DFT results

* trigonal silver indium gallium sulfide (Ag2InGaS4) (P-3m1, #164): DFT-PBEsol volume per atom 21.7 Å³/atom
* Cd6S5Se (R3m), at 2 GPa: DFT-r2SCAN computed band gap 1.27 eV
* orthorhombic platinum palladium nickel silicide (PtPd3Ni2Si3) (Amm2, #38), -0.75% biaxial strain in the (001) plane: revTPSS near-Fermi-level density of states (DOS, window half-width ≈ 0.2 eV) 0.231 states/eV per atom
* stannite-type copper cadmium tin selenide: DFT-r2SCAN volume per atom 24.6 Å³/atom [experimental value: volume = 24.26 Å³/atom (diffraction)]
* α-CF4 (C2/c), +1.5% biaxial strain in the (001) plane: r2SCAN+D3(BJ) volume per atom 12.9 Å³/atom [experimental value: unstrained CF4 (C2/c): volume = 13.32 Å³/atom (diffraction)]
* tetragonal Ag-Mg-Al compound Ag4Mg5Al (P4/mmm, #123): DFT-PBEsol volume per atom 18.0 Å³/atom
* Ta3Mn2Pd (P4/mmm): WC (remark: doubtful: it includes the strain energy of another functional's geometry) formation energy per atom -0.23 eV per atom
* IrNiSi4 (R-3m), +1.6% uniaxial strain along [0001]: DFT-PBEsol near-Fermi-level density of states (DOS, window half-width ≈ 0.2 eV) 0.216 states/eV per atom, strain energy Es 2.073 meV per atom, uniaxial stress (tension positive) 2.693 GPa
* rhombohedral Ga2InBN4 (R3m, #160): revM06 computed minimum direct band gap 3.988 eV
* rhombohedral Co-Ru compound CoRu6 (R-3m, #166): DFT-r2SCAN near-Fermi-level density of states (DOS, window half-width ≈ 0.2 eV) 1.063 states/eV per atom, spin polarisation of the electronic states near the Fermi level -5.06 %, maximum site-projected spin moment 1.897 μB
* monoclinic Bi3SbS3 (P21/m, #11): DFT-r2SCAN unit-cell parameter a 8.872 Å, cell length b 4.160 Å, cell length c 12.01 Å, crystallographic density Dx 6.346 g/cc, mean NN distance 2.717 Å, β angle of the conventional unit cell 93.67 deg
* orthorhombic Fe-Al compound Fe5Al3 (Cmmm, #65): DFT-HSE06 computed band gap 0.00 eV
* cubic barium molybdenum tungsten oxide (Ba2MoWO6) (Fm-3m, #225): MACE-MPA-0 (machine-learned potential) bulk modulus B0 141 GPa
* Ti2VMoTe8 (Pmm2): DFT (LDA) near-Fermi-level density of states (DOS, window half-width ≈ 0.4 eV) 0.664 states/eV per atom, maximum site-projected spin moment 0.001 μB
* cubic Fe-Ir-Mn-Ga compound FeIrMnGa (F-43m, #216): SevenNet-0 (machine-learned potential) (remark: without LO-TO splitting) highest Γ-point phonon frequency 204 cm^-1
* MgGeAs2 (I-42d), -1.2% biaxial strain in the (100) plane: DFT-r2SCAN conduction-band effective mass 0.11 mₑ